DFT results

We ran DFT-r2SCAN on W5Ru3 (P4/mmm) and found that its calculated E$_{gap}$ is 0.00 eV.
When tetragonal Zr$_2$Sn (I4/mcm, #140) is calculated with DFT-HSE06, the calculated E$_{gap}$ is 0.00 eV.
When monoclinic Rb$_2$LaBiSe$_4$ (P2/m, #10) is calculated with evGW0@r2SCAN, the calculated E$_{gap}$ is 2.80 eV.
We ran revPBE0 on orthorhombic KNO$_2$ (Imm2, #44) and found that its calculated E$_{gap}$ is 5.36 eV.
We ran DFT-PBEsol on orthorhombic BaYCuS$_3$ (Cmcm, #63) (under +1.12% shear between [001] and [010]) and found that its calculated E$_{gap}$ is 1.01 eV.
When trigonal ZrSn$_2$S$_4$Se$_2$ (P3m1, #156) (uniaxially strained by -1.5% along [11$\bar{2}$0]) is calculated with DD-RSH-CAM, the calculated E$_{gap}$ is 1.34 eV.
When orthorhombic Ca$_2$MgPd$_2$ (Immm, #71) (+0.8% biaxial strain parallel to (001)) is calculated with DFT (LDA), the calculated E$_{gap}$ is 0.00 eV.
We ran DFT (LDA) on Hg2SeS (P1) and found that its calculated E$_{gap}$ is 1.07 eV.
We ran MS-PBEl on LiVOsGe (F-43m) and found that its calculated E$_{gap}$ is 0.42 eV.
We ran DFT-HSE06 on cristobalite-type BPO4 (I-4) and found that its calculated E$_{gap}$ is 9.48 eV.
When trigonal Ta$_2$Ru$_3$C$_2$N$_3$ (P3m1, #156) is calculated with DFT-r2SCAN, the calculated E$_{gap}$ is 0.00 eV.
When alpha-ZnP$_2$ (P4$_3$2$_1$2, #96) (under +4.5% shear between [001] and [100]) is calculated with MS0, the calculated E$_{gap}$ is 1.94 eV. In the lab, unstrained ZnP2 (P43212) shows a band gap of 2.1 eV (single crystal, indirect gap).
When hexagonal LaCuIn (P6$_3$/mmc, #194) is calculated with SCAN+rVV10 (remark: doubtful: it relaxed to a cell whose proportions differ from the given one's by over 8%), the calculated E$_{gap}$ is 0.00 eV.
We ran DFT-HSE06 on BaTiN2 (barium titanium nitride) (P4/nmm, no. 129) and found that its calculated E$_{gap}$ is 1.69 eV.
When monoclinic W$_2$MoS$_6$ (Cm, #8) (-1.2% biaxial strain parallel to (001)) is calculated with r2SCAN+D3(BJ), the calculated E$_{gap}$ is 1.03 eV.
When orthorhombic Sc$_2$S$_2$Se (Immm, #71) (uniaxially strained by +2% along [001]) is calculated with DFT-HSE06, the calculated E$_{gap}$ is 2.15 eV.
We ran GLLB-SC on monoclinic GeIBr (C2/m, #12) and found that its calculated E$_{gap}$ is 3.24 eV.
When tetragonal Nb$_3$In (P4/mmm, #123) is calculated with r2SCAN-L, the calculated E$_{gap}$ is 0.00 eV. When Nb3In (Pm-3n) is measured, the band gap is 0 eV (a metal, no gap).
We ran optB88-vdW on rhombohedral Zn$_3$InAlSe$_5$S (R3, #146) and found that its calculated E$_{gap}$ is 1.26 eV.
We ran B1WC on orthorhombic Ca$_2$MgPAs (Cmc2$_1$, #36) and found that its calculated E$_{gap}$ is 2.15 eV.
When trigonal Ge$_2$Si (P$\bar{3}$m1, #164) (-1.5% biaxial strain parallel to (0001)) is calculated with MS2, the calculated E$_{gap}$ is 0.54 eV.
We ran DFT-HSE06 on defect chalcopyrite CdGa$_2$Te$_4$ and found that its calculated E$_{gap}$ is 1.93 eV.
We ran DFT-r2SCAN on delafossite CuInO2 (R-3m) (+0.5% uniaxial strain along [0001]) and found that its calculated E$_{gap}$ is 0.64 eV.
We ran DFT-HSE06 on tetragonal Rb$_2$CrCl$_4$ (I4/mmm, #139) (remark: doubtful) and found that its calculated E$_{gap}$ is 1.23 eV.